{"compound": "AuInSn", "space_group": "F4̄3m, No. 216", "system": "gallium replacing indium (GaIn), 1 in 8", "method": "DFT (r2SCAN)", "remark": "doubtful", "density of states within about 0.4 eV of the Fermi level [states/eV per atom]": 0.294}
{"compound": "Y₂NiZnO₆", "space_group": "R3̄, No. 148", "system": "(112̄0) surface, 10.9 Å film", "method": "HISS", "electron affinity [eV]": 5.26}
{"compound": "Ti₂Bi", "space_group": "I4/mmm, No. 139", "system": "lead replacing bismuth (PbBi), 1 in 10", "method": "r2SCAN+SOC", "remark": "doubtful: it includes the strain energy of another functional's geometry", "substitution energy [eV]": 0.22}
{"compound": "Nb₆MoRu", "space_group": "I4/mmm, No. 139", "method": "SevenNet-0 (machine-learned potential)", "energy of formation [eV/atom]": -0.16}
{"compound": "GST-124", "space_group": "R3̄m, No. 166", "method": "DFT (PBEsol)", "lattice constant a [Å]": 4.246, "lattice constant c [Å]": 38.82, "density [g/cm³]": 6.793, "mean distance to the nearest neighbour [Å]": 2.982, "shortest distance between two atoms [Å]": 2.933, "experimental value": "a = 4.25, c = 41 Å (selected-area electron diffraction), density 6.467 g/cm³ (stable, layered, calculated from lattice parameters)"}
{"compound": "Ti₂NbSi₆", "space_group": "C222, No. 21", "method": "rMS-RPBEl", "density of states within about 0.4 eV of the Fermi level [states/eV per atom]": 0.317}
{"compound": "strontium disilicide", "space_group": "R3̄m, No. 166", "system": "europium replacing strontium (EuSr), 1 in 8", "method": "PBEsol+U", "density of states within about 0.4 eV of the Fermi level [states/eV per atom]": 0.222, "spin polarisation near the Fermi level [%]": 2.50, "net spin moment of the cell [μB]": 7.04, "largest spin moment on one atom [μB]": 6.727}
{"compound": "ordered Hf₀.₈Ti₀.₂Zn", "space_group": "P4/mmm, No. 123", "system": "(101) surface, 9.5 Å film", "method": "DFT (PBEsol)", "surface energy [J/m2]": 2.21}
{"compound": "SrNiF4", "system": "(010) film, about 7 Å thick (on the ordered crystal's own axes), with Cl for the outermost F", "method": "HSE12s", "ionization energy [eV]": 8.95}
{"compound": "NiAg2Al5", "space_group": "R3m", "system": "(11-20) surface, 4.3 Å film", "method": "DFT (r2SCAN)", "remark": "doubtful: the cells may differ in a second way, such as a distortion that only some of them made, so their differences needn't come from the stated change", "work function [eV]": 4.44}
{"compound": "HfSnPtS₆", "space_group": "P312, No. 149", "system": "nanosheet, 4 layers", "method": "optB88-vdW", "remark": "doubtful: the cell may not be fully relaxed", "ionization energy [eV]": 6.48}
{"compound": "Nb₈W", "space_group": "I4/mmm, No. 139", "method": "r2SCAN+SOC", "calculated band gap [eV]": 0.00}